C2ZnN2S2 (space group P21/c) by DFT (r2SCAN) (remark: doubtful) => harmonic average of the effective mass of holes over crystal directions 3.327 mₑ
NbPd2Al (space group P4/mmm), at p = 8 GPa by DFT (r2SCAN) => dilatation ΔV/V -3.793 %
Cs2SrCdBr6 (space group Fm-3m) by hybrid DFT (HSE06) => E_form -1.83 eV atom⁻¹
BaCuAlSi2 (space group I-4m2) by HISS => mean atomic volume 19.7 Å^3/atom
Pd8SnGe (space group C2/m) by optB86b-vdW (remark: doubtful: it includes the strain energy of another functional's geometry) => E_form -0.25 eV atom⁻¹
BaNa2Mg (space group Fm-3m), on the lattice of BaCa2Mg by AM05+SOC => DOS near EF (about ±0.2 eV) 0.981 states/eV per atom, average Fermi velocity 3.626 10⁵ m/s
Ta2W2Ru (space group Fmmm) by SOGGA11 => DOS near EF (about ±0.4 eV) 0.717 states/eV per atom
K2PtAs2 (space group Cmcm), on the lattice of K2PtP2 by DFT (PBEsol) => calculated band gap Eg 0.00 eV
SnO (space group Pca21) by r2SCAN+rVV10 => E_form -1.41 eV atom⁻¹; vs experimental value: SnO (P4/nmm): formation enthalpy -285.8 kJ/mol (298 K, Barin thermochemical tables)
β-Si3N4, uniaxial strain ∥ [11-20]: -0.75% by DFT (r2SCAN) => ⟨ε⊥⟩ 0.202 %
Ga4Al3P3Sb4 (space group R3m), applied [0001]–[1-100] shear of +2.25% by N12 => calculated band gap Eg 0.00 eV
Ba2GeO4 (space group Fddd) by DFT (PBEsol) => mean atomic volume 18.1 Å^3/atom